Simulation summary

DFT (r2SCAN) run on titanium nickel rhodium boride TiNi3Rh3B3 (P6_3mc) finished: heat of formation = -0.47 eV atom⁻¹
HSEsol run on LaSbSe (P4/nmm) finished: heat of formation = -1.75 eV atom⁻¹
r2SCAN+rVV10 run on RaPtI6 (P42/m) finished: heat of formation = -0.85 eV atom⁻¹
DFT (r2SCAN) run on lead tungsten oxide Pb3WO6 (R3) finished: heat of formation = -1.69 eV atom⁻¹
DFT (r2SCAN) run on PSi2Th6 (I4/mcm) finished: heat of formation = -0.69 eV atom⁻¹
DFT-PBE run on sodium rhenium oxide NaReO4 (P6_422) finished: heat of formation = -1.87 eV atom⁻¹; vs measured: NaReO4 (I41/a): formation enthalpy = -1043.5 kJ/mol
DFT (r2SCAN) run on lanthanum iridium germanide LaIrGe (Pnma), nonmagnetic calculation finished: heat of formation = -0.89 eV atom⁻¹
r2SCAN+rVV10 run on potassium tin bromide K2SnBr6 (P2_1/c) finished: heat of formation = -1.33 eV atom⁻¹; vs measured: formation enthalpy = -1214 kJ/mol, or -1.398 eV per atom (at 298 K, by solution calorimetry)
hybrid DFT (HSE06) run on double perovskite AgCl6Cs2Sb (Fm-3m) finished: heat of formation = -1.39 eV atom⁻¹
DFT (r2SCAN) run on ordered Cs0.5Rb0.5At (R-3m) finished: heat of formation = -1.56 eV atom⁻¹
DFT (r2SCAN) run on TaNiSi (Pnma) finished: heat of formation = -0.71 eV atom⁻¹
DFT-PBE run on magnesium titanium boride Mg3Ti2B10 (P6/mmm) finished: heat of formation = -0.48 eV atom⁻¹
DFT-PBE run on BrEu2O3V (P4/nmm) finished: heat of formation = -2.49 eV atom⁻¹
DFT (r2SCAN) run on Ni2O3(ClO4) (P-3) finished: heat of formation = -0.47 eV atom⁻¹
r2SCAN+rVV10 run on Na2PoSe3Y2 (R3m) finished: heat of formation = -1.79 eV atom⁻¹
DFT (r2SCAN) run on Ca3MnNi8 intermetallic (R3m) finished: heat of formation = -0.14 eV atom⁻¹
PBE0 run on AlLiO8S2 (Cm) finished: heat of formation = -1.94 eV atom⁻¹
DFT (r2SCAN) run on PaRu2Si2 (I4/mmm) finished: heat of formation = -0.89 eV atom⁻¹
r2SCAN+U run on mercury aluminum chromium fluoride Hg2AlCrF5 (Cmmm) finished: heat of formation = -2.57 eV atom⁻¹
r2SCAN+U run on sodium cobalt fluoride NaCo2F6 (C2) finished: heat of formation = -2.43 eV atom⁻¹
HSEsol run on Pb3Se2Br2 (C2/m) finished: heat of formation = -0.74 eV atom⁻¹
hybrid DFT (HSE06) run on As2O7Pb2 (C2/m) finished: heat of formation = -1.28 eV atom⁻¹
DFT (r2SCAN) run on Ni2Mn3O8 (R3m) finished: heat of formation = -1.72 eV atom⁻¹
DFT (r2SCAN) run on Sc2Au2Pb (P4/mbm) finished: heat of formation = -0.73 eV atom⁻¹
r2SCAN+D4 run on PtCOCl2 (P21/c) finished: heat of formation = -0.69 eV atom⁻¹
DFT (r2SCAN) run on Cs2PdCl4 (P4/mmm) finished: heat of formation = -1.65 eV atom⁻¹
DFT-PBE run on cesium manganese chloride CsMnCl4 (R-3) finished: heat of formation = -1.40 eV atom⁻¹
r2SCAN+D4 run on Cl4H4O4S2 (P2_1) finished: heat of formation = -0.84 eV atom⁻¹
r2SCAN+rVV10 run on BrO4SSc (P4/nmm) finished: heat of formation = -2.20 eV atom⁻¹
r2SCAN+U run on Mg2NiCo2O5 (P-1) finished: heat of formation = -1.96 eV atom⁻¹
HSE06+D3 run on Cl8S (P1) finished: heat of formation = -0.19 eV atom⁻¹
DFT (r2SCAN) run on Mn2Ni2BiAs (I-42d) finished: heat of formation = -0.23 eV atom⁻¹